Task: estimate the DFT (LDA) result for 4H-SiC (P63mc) (-4.5% biaxial strain in the (0001) plane, other dimensions held).
Answer: calculated E_g^dir 3.095 eV
Measurements on unstrained SiC (3C, F-43m) find a smallest direct gap of 5.8 eV (X5v-X1c critical point transition, assigned with band calculation, reflectivity).

Task: estimate the PBE0@PBE result for Ge2SSe (Pmn21) (-1.5% biaxial strain in the (010) plane, other dimensions held).
Answer: calculated E_g^dir 2.132 eV
In experiments on unstrained Ge2SSe (alloy, Pnma), the smallest direct gap is 1.38 eV (polarised absorption and photoreflectance).

Q: What does LDA (VWN) give for KTiAsCl2 (#187) (remark: doubtful: the gap is so narrow that the bands may be crossed or inverted)?
A: The calculated E_g^dir is 0.477 eV.

Task: estimate the DFT-PBE result for Sc4InAl3N8 (#12) (+0.5% strain applied along the [100] axis).
Answer: calculated E_g^dir 1.505 eV